DFT results

ZrNi4Zn (F-43m), neutral Zr vacancy, 24-atom cell, from the pure elements; r²SCAN (remark: doubtful: it includes the strain energy of another functional's geometry); formation energy 3.95 eV
ordered In₀.₈Al₀.₂As (Cm, no. 8), neutral vacancy on the As sublattice (site 1 of 5), 30-site supercell, all Δμ = 0 relative to the elemental phases; SevenNet-l3i5 (machine-learned potential); formation energy 1.88 eV
ordered GeS₀.₂₅Se₀.₇₅ (Pm, no. 6); B3PW91; calculated band gap 2.05 eV [experiment: GeS0.25Se0.75 (alloy, Pnma): band gap = 1.27 eV (nanostructure, diffuse reflectance)]
Sn₂SiGeO₈ (Pmmm, no. 47); WC; volume 10.8 Å³ per atom
TaMoSe₄ (Pmmn, no. 59); optB88-vdW (remark: doubtful); density of states within about 0.4 eV of the Fermi level 0.483 states/eV per atom
Ba3Ti2SnO9 (Cmm2), N substituting for O (next to 2 Sn), 5.56% N; GGA-PBEsol; net spin moment of the cell 1 μB; largest spin moment on one atom 0.503 μB
TiSnS3Se (P3m1), neutral S vacancy (site 3 of 3), 24-atom cell; PBE+D3(BJ); net spin moment of the cell 1.937 μB; largest spin moment on one atom 0.429 μB
Hf₃TiMo₂N₆ (P6̄2m, no. 189); GGA-PBE; density of states within about 0.4 eV of the Fermi level 0.392 states/eV per atom